{"compound": "cubic RhV₆Si", "space_group": "#200", "method": "DFT (PBEsol)", "Poisson's ratio (Voigt–Reuss–Hill average)": 0.295, "polycrystalline longitudinal elastic wave velocity vl [km s⁻¹]": 7.166, "transverse sound velocity vt of the polycrystalline aggregate [km s⁻¹]": 3.865, "Debye temperature (elastic) [K]": 548.4}
{"compound": "cubic AlCu₄Sc", "space_group": "#216", "method": "WC", "Poisson's ratio (Voigt–Reuss–Hill average)": 0.287, "polycrystalline longitudinal elastic wave velocity vl [km s⁻¹]": 5.946, "transverse sound velocity vt of the polycrystalline aggregate [km s⁻¹]": 3.250, "Debye temperature (elastic) [K]": 453.2}
{"compound": "orthorhombic NiAlRu₂", "space_group": "#25", "method": "DFT (PBEsol)", "Poisson's ratio (Voigt–Reuss–Hill average)": 0.311, "polycrystalline longitudinal elastic wave velocity vl [km s⁻¹]": 6.352, "transverse sound velocity vt of the polycrystalline aggregate [km s⁻¹]": 3.324, "Debye temperature (elastic) [K]": 473.3}
{"compound": "cubic Fe₄PdCr", "space_group": "#216", "method": "PET-OMat-S (machine-learned potential)", "Poisson's ratio (Voigt–Reuss–Hill average)": 0.248, "polycrystalline longitudinal elastic wave velocity vl [km s⁻¹]": 5.475, "transverse sound velocity vt of the polycrystalline aggregate [km s⁻¹]": 3.170, "Debye temperature (elastic) [K]": 451.1}
{"compound": "cubic InIr₃", "space_group": "#221", "method": "SG4", "Poisson's ratio (Voigt–Reuss–Hill average)": 0.344, "polycrystalline longitudinal elastic wave velocity vl [km s⁻¹]": 4.703, "transverse sound velocity vt of the polycrystalline aggregate [km s⁻¹]": 2.292, "Debye temperature (elastic) [K]": 309.1}
{"compound": "cubic Ti₃Ge", "space_group": "#223", "method": "r2SCAN meta-GGA", "Poisson's ratio (Voigt–Reuss–Hill average)": 0.304, "polycrystalline longitudinal elastic wave velocity vl [km s⁻¹]": 6.142, "transverse sound velocity vt of the polycrystalline aggregate [km s⁻¹]": 3.257, "Debye temperature (elastic) [K]": 430.3}
{"compound": "monoclinic Nb₂O₅", "space_group": "#12", "method": "PET-OMAD-S (machine-learned potential)", "Poisson's ratio (Voigt–Reuss–Hill average)": 0.336, "polycrystalline longitudinal elastic wave velocity vl [km s⁻¹]": 4.981, "transverse sound velocity vt of the polycrystalline aggregate [km s⁻¹]": 2.473, "Debye temperature (elastic) [K]": 316.0, "expt.": "Nb2O5 (P2/m): Poisson's ratio 0.32 (polycrystal, 295 K, sonic resonance)"}
{"compound": "cubic Cu₄IrNb", "space_group": "#216", "method": "DFT (PBEsol)", "Poisson's ratio (Voigt–Reuss–Hill average)": 0.311, "polycrystalline longitudinal elastic wave velocity vl [km s⁻¹]": 5.484, "transverse sound velocity vt of the polycrystalline aggregate [km s⁻¹]": 2.873, "Debye temperature (elastic) [K]": 412.6}
{"compound": "ReSSe", "space_group": "F-43m", "method": "MACE-MPA-0 (machine-learned potential)", "Poisson's ratio (Voigt–Reuss–Hill average)": 0.300, "polycrystalline longitudinal elastic wave velocity vl [km s⁻¹]": 4.311, "transverse sound velocity vt of the polycrystalline aggregate [km s⁻¹]": 2.305, "Debye temperature (elastic) [K]": 285.2}
{"compound": "CrCu3Te4", "space_group": "P-43m", "method": "MACE-MPA-0 (machine-learned potential)", "Poisson's ratio (Voigt–Reuss–Hill average)": 0.258, "polycrystalline longitudinal elastic wave velocity vl [km s⁻¹]": 2.722, "transverse sound velocity vt of the polycrystalline aggregate [km s⁻¹]": 1.555, "Debye temperature (elastic) [K]": 171.7}
{"compound": "orthorhombic NiPtW₂", "space_group": "#25", "method": "DFT (PBEsol)", "Poisson's ratio (Voigt–Reuss–Hill average)": 0.314, "polycrystalline longitudinal elastic wave velocity vl [km s⁻¹]": 5.113, "transverse sound velocity vt of the polycrystalline aggregate [km s⁻¹]": 2.662, "Debye temperature (elastic) [K]": 367.0}
{"compound": "cubic Ru₃ZrB", "space_group": "#221", "method": "HISS+SOC", "Poisson's ratio (Voigt–Reuss–Hill average)": 0.230, "polycrystalline longitudinal elastic wave velocity vl [km s⁻¹]": 7.262, "transverse sound velocity vt of the polycrystalline aggregate [km s⁻¹]": 4.303, "Debye temperature (elastic) [K]": 596.3}
{"compound": "cubic Ni₃Hf", "space_group": "#221", "method": "SOGGA", "Poisson's ratio (Voigt–Reuss–Hill average)": 0.307, "polycrystalline longitudinal elastic wave velocity vl [km s⁻¹]": 5.222, "transverse sound velocity vt of the polycrystalline aggregate [km s⁻¹]": 2.757, "Debye temperature (elastic) [K]": 397.4}
{"compound": "zinc-blende SiGe", "space_group": "F-43m", "system": "at 4.5 GPa", "method": "DFT-LDA", "Poisson's ratio (Voigt–Reuss–Hill average)": 0.258, "polycrystalline longitudinal elastic wave velocity vl [km s⁻¹]": 6.655, "transverse sound velocity vt of the polycrystalline aggregate [km s⁻¹]": 3.800, "Debye temperature (elastic) [K]": 462.3}
{"compound": "orthorhombic NiPdSi₂", "space_group": "#25", "method": "DFT (PBEsol)", "Poisson's ratio (Voigt–Reuss–Hill average)": 0.377, "polycrystalline longitudinal elastic wave velocity vl [km s⁻¹]": 5.786, "transverse sound velocity vt of the polycrystalline aggregate [km s⁻¹]": 2.570, "Debye temperature (elastic) [K]": 370.3}
{"compound": "cubic MoW₃", "space_group": "#223", "method": "r2SCAN meta-GGA", "Poisson's ratio (Voigt–Reuss–Hill average)": 0.304, "polycrystalline longitudinal elastic wave velocity vl [km s⁻¹]": 5.423, "transverse sound velocity vt of the polycrystalline aggregate [km s⁻¹]": 2.880, "Debye temperature (elastic) [K]": 379.2}
{"compound": "cubic BiInTi₆", "space_group": "#200", "method": "r2SCAN meta-GGA", "Poisson's ratio (Voigt–Reuss–Hill average)": 0.387, "polycrystalline longitudinal elastic wave velocity vl [km s⁻¹]": 4.694, "transverse sound velocity vt of the polycrystalline aggregate [km s⁻¹]": 2.012, "Debye temperature (elastic) [K]": 257.0}
{"compound": "cubic FeAlSc₆O₂", "space_group": "#225", "method": "DFT (PBEsol)", "Poisson's ratio (Voigt–Reuss–Hill average)": 0.231, "polycrystalline longitudinal elastic wave velocity vl [km s⁻¹]": 7.255, "transverse sound velocity vt of the polycrystalline aggregate [km s⁻¹]": 4.293, "Debye temperature (elastic) [K]": 560.2}
{"compound": "cubic SnZn₄GeO₈", "space_group": "#216", "method": "DFT (PBEsol)", "Poisson's ratio (Voigt–Reuss–Hill average)": 0.361, "polycrystalline longitudinal elastic wave velocity vl [km s⁻¹]": 6.241, "transverse sound velocity vt of the polycrystalline aggregate [km s⁻¹]": 2.909, "Debye temperature (elastic) [K]": 438.6}
{"compound": "cubic Cr₃NbC₄", "space_group": "#221", "method": "HISS", "Poisson's ratio (Voigt–Reuss–Hill average)": 0.227, "polycrystalline longitudinal elastic wave velocity vl [km s⁻¹]": 8.969, "transverse sound velocity vt of the polycrystalline aggregate [km s⁻¹]": 5.330, "Debye temperature (elastic) [K]": 822.9}
{"compound": "cubic NbLuO₄", "space_group": "#216", "method": "DFT (PBEsol)", "Poisson's ratio (Voigt–Reuss–Hill average)": 0.428, "polycrystalline longitudinal elastic wave velocity vl [km s⁻¹]": 5.331, "transverse sound velocity vt of the polycrystalline aggregate [km s⁻¹]": 1.895, "Debye temperature (elastic) [K]": 204.7}
{"compound": "Sn2GeSe3", "space_group": "P3m1", "method": "SOGGA11", "remark": "doubtful", "Poisson's ratio (Voigt–Reuss–Hill average)": 0.298, "polycrystalline longitudinal elastic wave velocity vl [km s⁻¹]": 4.289, "transverse sound velocity vt of the polycrystalline aggregate [km s⁻¹]": 2.302, "Debye temperature (elastic) [K]": 265.3}
{"compound": "cubic Zr₃ScN", "space_group": "#221", "method": "DFT (PBEsol)", "Poisson's ratio (Voigt–Reuss–Hill average)": 0.277, "polycrystalline longitudinal elastic wave velocity vl [km s⁻¹]": 6.141, "transverse sound velocity vt of the polycrystalline aggregate [km s⁻¹]": 3.410, "Debye temperature (elastic) [K]": 428.4}
{"compound": "cubic ZnPd₇", "space_group": "#225", "method": "DFT (PBEsol)", "Poisson's ratio (Voigt–Reuss–Hill average)": 0.361, "polycrystalline longitudinal elastic wave velocity vl [km s⁻¹]": 4.847, "transverse sound velocity vt of the polycrystalline aggregate [km s⁻¹]": 2.262, "Debye temperature (elastic) [K]": 311.9}